Calculated properties

NaNi2GaO6 [Pmm2, #25] by r2SCAN+U+rVV10 -> net moment 0.0 μB per atom
YTa2O5N [Pnma, #62] by r²SCAN -> net moment 0.0 μB per atom
RbNbOBr4 [C2, #5] by r2SCAN+rVV10 -> net moment 0.0 μB per atom
hafnium silicon telluride [P4/ncc, #130] by r2SCAN+D4 -> net moment 0.0 μB per atom
ordered HgGe0.5Si0.5P2 [I-4, #82] by r²SCAN -> net moment 0.0 μB per atom
CaMgAl4C4 [P-3m1, #164] by r²SCAN -> net moment 0.0 μB per atom
Li2RhZn [F-43m] by r²SCAN -> net moment 0.0 μB per atom
CsMgSiTe3 [P-31m] by r2SCAN+rVV10 -> net moment 0.0 μB per atom
Cu2ZnSiSe2S2 [C2] by r²SCAN -> net moment 0.0 μB per atom
MgIr3B4 [Cmcm, #63] by r²SCAN -> net moment 0.0 μB per atom
Mg11Al6Ti6O32 [R-3m, #166] by HSE06 -> net moment 0.0 μB per atom
RhPt2 [I4/mmm, #139] by r2SCAN+rVV10 -> net moment 0.7 μB per atom
Zr9Ta3Pd32Al14 [R3m, #160] by r²SCAN -> net moment 0.0 μB per atom
Mg5RhPd5Bi [Pmmm, #47] by r²SCAN -> net moment 0.0 μB per atom
ordered Sr0.5Ca0.5ScSbS [I4/mmm, #139] by r²SCAN -> net moment 0.0 μB per atom
Ta2Si2C5 [P-3m1, #164] by r²SCAN -> net moment 0.0 μB per atom
CoNi2Pt2 [R-3m, #166] by r²SCAN -> net moment 0.8 μB per atom
LaAcN2 [Pc] by r2SCAN+rVV10 -> net moment 0.0 μB per atom
zirconium(IV) sulfide [Fd-3m, #227] by r2SCAN+rVV10 -> net moment 0.0 μB per atom
HfTi2SnC2Sb [P2_1/m, #11] by r²SCAN -> net moment 0.0 μB per atom
BaAg(SO4)2 [C2/m] by r²SCAN -> net moment 0.0 μB per atom
VFe [Pm-3m, #221] by r²SCAN -> net moment 0.4 μB per atom [experiment: net moment 0.41 μB/atom (roughly)]
ScGaO3 [R3c, #161] by r²SCAN -> net moment 0.0 μB per atom
Al2SiO5 [C2/c] by r2SCAN+rVV10 -> net moment 0.0 μB per atom